{"formula": "SmAgAs2", "sg": "Pnma", "xc": "the Hubbard-I limit (on PBEsol, with multiplets scaled to measurement)", "unoccupied 4f level position (E_F = 0) [eV]": 1.57, "lanthanide valence in the Hubbard-I approximation": 3}
{"formula": "Sm3AgC", "sg": "Pm-3m", "xc": "the Hubbard-I limit (on PBEsol, with multiplets scaled to measurement)", "unoccupied 4f level position (E_F = 0) [eV]": 1.44, "lanthanide valence in the Hubbard-I approximation": 3}
{"formula": "La2Sm3CuBi3", "sg": "P63/mcm", "xc": "the Hubbard-I limit (on PBEsol, with multiplets scaled to measurement)", "unoccupied 4f level position (E_F = 0) [eV]": 0.51, "lanthanide valence in the Hubbard-I approximation": 3}
{"formula": "Sm3Ir2Si2", "sg": "Cmcm", "xc": "the Hubbard-I limit (on PBEsol, with multiplets scaled to measurement)", "unoccupied 4f level position (E_F = 0) [eV]": 1.32, "lanthanide valence in the Hubbard-I approximation": 3}